Computed values

compound; symmetry; theory; mean atomic volume [A^3/atom]; experiment
SrB2O4; Cccm; r2SCAN; 10.7; SrB2O4 (Pbcn): volume = 12.26 Å³/atom (293 K, diffraction)